Calculated properties

At the DFT (PBEsol) level, a film, in (100) orientation, of MnPd2Ga (t_film ≈ 8 Å, surface ∥ parent {110}_tet, Cd replacing the outermost Ga) shows a net magnetic moment of 1.08 μB/atom.
According to DFT (PBEsol), the (001) surface of Pd2Ni (space group C2/m) (11.6 Å film) has a work function of 5.05 eV.
At the DFT-LDA level, Hf2SiAsTe2 (space group P-4m2) shows a density of states within about 0.2 eV of the Fermi level of 0.235 states/eV per atom, a shear modulus (Hill average) of 39.66 GPa, a Young's modulus (Hill average) of 95.90 GPa, an elastic constant C11 of 173.5 GPa, an elastic constant C12 of 48.65 GPa and an elastic constant C13 of 27.97 GPa.
According to TASK, Pu2Ni2Sn (space group P4/mbm) (remark: not the ground state) has a density of states within about 0.4 eV of the Fermi level of 1.794 states/eV per atom, a spin polarisation near the Fermi level of 79.62 % and a largest spin moment on one atom of 5.479 μB.
According to DFT (PBEsol), delafossite ScCuO2 (space group R-3m) has a volume of 12.5 Å³/atom. As measured, ScCuO2 (R-3m) has a volume of 12.75 Å³/atom (diffraction).
According to r²SCAN-L, Ag12Zn3Al (space group P4/mmm) has a density of states within about 0.4 eV of the Fermi level of 0.294 states/eV per atom.
According to SevenNet-l3i5+D3(BJ) (machine-learned potential), a Ba-for-Sr substitution in distrontium stannate (Sr2SnO4) (space group P4_2/ncm) (1 out of 8) has a substitution energy of 0.32 eV.
According to vdW-DF3-opt1, a Be-for-Si substitution in fluorite-type cobalt disilicide (1 out of 32) has a density of states within about 0.4 eV of the Fermi level of 0.420 states/eV per atom.
According to DFT (PBEsol), Co3Si (0 1 0) (space group Cmcm) (3.7 Å thick film) has a mean distance to the nearest neighbour of 2.339 Å, a distance between the film's outermost nuclei of 1.970 Å and a shortest distance between two atoms of 2.333 Å.
At the MACE-MPA-0 (machine-learned potential) level, Sc2GaAlN4 (space group C2/m) shows a lowest optical phonon at the zone centre (negative if imaginary) of 119.4 cm⁻¹.
According to vdW-DF-cx, the (110) surface of Sr3Cu2Sn4 (space group C2/m) (8.5 Å film) has a work function of 3.24 eV.
According to DFT (PBEsol), Pt2NiCu3 (space group C2/m) has a density of states within about 0.2 eV of the Fermi level of 0.601 states/eV per atom, a shear modulus (Hill average) of 80.81 GPa, a Young's modulus (Hill average) of 215.9 GPa, a Poisson's ratio (Hill average) of 0.336, a longitudinal speed of sound in a polycrystal of 4.816 km/s and a transverse speed of sound in a polycrystal of 2.393 km/s.
According to r2SCAN meta-GGA, Ta5WRu4 (1 1 0) (space group P4/mmm) (4.5 Å thick film) has a mean distance to the nearest neighbour of 2.557 Å, a distance between the film's outermost nuclei of 2.174 Å and a shortest distance between two atoms of 2.515 Å.
According to r2SCAN meta-GGA, RuIr5 (1 1 0) (space group P4/mmm) (3.8 Å thick film) has a mean distance to the nearest neighbour of 2.559 Å, a distance between the film's outermost nuclei of 1.752 Å and a shortest distance between two atoms of 2.535 Å.
According to N12, VNi5 (1 1 0) (space group C2/m) (12.5 Å thick film) has a work function of 4.46 eV.
At the HSE06 hybrid DFT level, PtNi2Cu3Al6 (space group Fmm2) shows a density of states within about 0.4 eV of the Fermi level of 0.183 states/eV per atom.